Simulation summary

DFT-PBEsol predicts that WMo2Ni in R-3m (at the lattice parameters of NbMo2Ni) has an electronic DOS in a window of about ±0.2 eV centered on the Fermi energy of 0.947 states/eV per atom and a mean magnitude of the group velocity on the Fermi surface of 4.220 10⁵ m/s.

r2SCAN-L gives cobalt metal in Im-3m an electronic DOS in a window of about ±0.2 eV centered on the Fermi energy of 1.241 states/eV per atom, a mean magnitude of the group velocity on the Fermi surface of 3.855 10⁵ m/s, a spin polarization near EF of -77.79 %, a maximum site-projected spin moment of 1.826 μ_B and a relative energy vs. the Pm-3n polymorph of -44.39 meV per atom. Experiment gives Co (Im-3m) an ordered moment of 1.7 μB (film, for Co).

rev-vdW-DF2 gives Mn2SnPb3 in Fmm2 an electronic DOS in a window of about ±0.2 eV centered on the Fermi energy of 0.726 states/eV per atom, a spin polarization near EF of -13.63 % and a maximum site-projected spin moment of 2.863 μ_B.

DFT-r2SCAN predicts that Zr4NbCN4 in R3m (+2.4% biaxial strain in the (0001) plane) (remark: doubtful: the k-mesh, or the interpolation on it, may be too coarse) has an electronic DOS in a window of about ±0.2 eV centered on the Fermi energy of 0.328 states/eV per atom.